Computed values

compound  symmetry  measured  functional  lattice parameter a [Å]  b [Å]  length of lattice vector c [Å]
Cs2CrO4  Pnma  a = 8.363, b = 6.226, c = 11.135 Å (diffraction, on the paper's own axes)  HSEsol  8.352  6.217  11.106